Simulation summary

## ordered Zr0.5Ti0.5Se2 in #119, -1.5% uniaxial strain along [100]
PBEsol results
c: 10.54 Å
crystal density: 5.414 g/cm^3
nearest-neighbor distance averaged over all atoms: 2.547 Å
shortest Ti nearest-neighbour distance: 2.525 Å
longest Ti bond length in the first coordination shell: 2.595 Å
avg. transverse strain εT: 0.341 %

## NbW3O8 in #65, +3% uniaxial strain along [001]
PBEsol results
c: 5.675 Å

## SrNiSnH in #129, +1.2% biaxial strain in the (100) plane
LDA results
c: 8.005 Å
crystal density: 6.001 g/cm^3
nearest-neighbor distance averaged over all atoms: 2.461 Å
shortest Ni nearest-neighbour distance: 2.470 Å
longest Ni bond length in the first coordination shell: 2.479 Å
out-of-plane strain normal to (100): -0.660 %

## HgBa2FeO4 in #123
PBEsol results
remark: doubtful
c: 9.544 Å

## ordered Hf0.5Zr0.5O2 in #115, +1% uniaxial strain along [100]
PBE results
c: 5.243 Å
crystal density: 8.086 g/cm^3
nearest-neighbor distance averaged over all atoms: 2.076 Å
shortest Zr nearest-neighbour distance: 2.070 Å
longest Zr bond length in the first coordination shell: 2.088 Å
avg. transverse strain εT: -0.343 %

## CoCu in #166, +0.75% uniaxial strain along [11-20]
PBE results
c: 12.70 Å
crystal density: 8.864 g/cm^3
nearest-neighbor distance averaged over all atoms: 2.495 Å
shortest Co nearest-neighbour distance: 2.495 Å
longest Co bond length in the first coordination shell: 2.565 Å
avg. transverse strain εT: -0.226 %

## BePbAs2 in #160, -2.4% uniaxial strain along [11-20]
PBE results
c: 20.38 Å
crystal density: 6.385 g/cm^3
nearest-neighbor distance averaged over all atoms: 2.421 Å
shortest Be nearest-neighbour distance: 2.317 Å
longest Be bond length in the first coordination shell: 2.367 Å
avg. transverse strain εT: 0.550 %

## BaPd2PAs in #123, +2% biaxial strain in the (001) plane
PBEsol results
remark: doubtful
c: 11.19 Å

## Ba2TiTaO6 in #123, -2.4% biaxial strain in the (100) plane
PBEsol results
c: 7.899 Å
crystal density: 7.805 g/cm^3
nearest-neighbor distance averaged over all atoms: 2.137 Å
shortest O nearest-neighbour distance: 1.970 Å
longest O bond length in the first coordination shell: 2.049 Å
out-of-plane strain normal to (100): 1.480 %

## chalcopyrite CuAlS2 in I-42d, -1% uniaxial strain along [100]
PBE results
c: 10.59 Å
crystal density: 3.428 g/cm^3
nearest-neighbor distance averaged over all atoms: 2.290 Å
shortest S nearest-neighbour distance: 2.279 Å
longest S bond length in the first coordination shell: 2.321 Å
avg. transverse strain εT: 0.369 %
experiment: unstrained CuAlS2 (chalcopyrite, I-42d): a = 5.323, c = 10.44 Å (298 K), density 3.47 g/cm³

## NbWS2Se2 in #187, -1.5% uniaxial strain along [11-20]
PBE+D3(BJ) results
c: 12.42 Å
crystal density: 7.269 g/cm^3
nearest-neighbor distance averaged over all atoms: 2.493 Å
shortest Nb nearest-neighbour distance: 2.561 Å
longest Nb bond length in the first coordination shell: 2.570 Å
avg. transverse strain εT: 0.324 %

## shandite-type Ni3Pb2Se2 in R-3m, +1.5% biaxial strain in the (10-10) plane
PBEsol results
c: 14.44 Å
crystal density: 9.613 g/cm^3
nearest-neighbor distance averaged over all atoms: 2.440 Å
shortest Ni nearest-neighbour distance: 2.286 Å
longest Ni bond length in the first coordination shell: 2.290 Å
out-of-plane strain normal to (10-10): -1.619 %
experiment: unstrained Ni3Pb2Se2 (R-3m): a = 5.617, c = 14.286 Å (diffraction)

## YSi2NbO8 in #82, +0.75% biaxial strain in the (100) plane
PBEsol results
c: 10.68 Å
crystal density: 5.073 g/cm^3
nearest-neighbor distance averaged over all atoms: 1.742 Å
shortest Si nearest-neighbour distance: 1.657 Å
longest Si bond length in the first coordination shell: 1.670 Å
out-of-plane strain normal to (100): -0.624 %

## Hf5Nb3C8 in #123, +0.75% biaxial strain in the (100) plane
PBEsol results
c: 18.32 Å
crystal density: 11.09 g/cm^3
nearest-neighbor distance averaged over all atoms: 2.254 Å
shortest Nb nearest-neighbour distance: 2.222 Å
longest Nb bond length in the first coordination shell: 2.277 Å
out-of-plane strain normal to (100): -0.404 %

## tetragonal perovskite barium metatitanate, -1% uniaxial strain along [100]
r²SCAN results
c: 4.107 Å
crystal density: 5.995 g/cm^3
nearest-neighbor distance averaged over all atoms: 2.090 Å
shortest Ti nearest-neighbour distance: 1.841 Å
longest Ti bond length in the first coordination shell: 2.001 Å
avg. transverse strain εT: 0.383 %
experiment: unstrained BaTiO3 (P4mm): density 6.01 g/cm³ (ceramic, sintered, made by direct writing, near full density); unstrained BaTiO3 (tetragonal perovskite, P4mm): a = 3.992, c = 4.038 Å (300 K, high-resolution XRD)

## Li4NbO4 in #87, +1.5% uniaxial strain along [100]
PBEsol results
c: 3.254 Å
crystal density: 3.212 g/cm^3
nearest-neighbor distance averaged over all atoms: 1.928 Å
shortest Nb nearest-neighbour distance: 1.936 Å
longest Nb bond length in the first coordination shell: 1.938 Å
avg. transverse strain εT: -0.495 %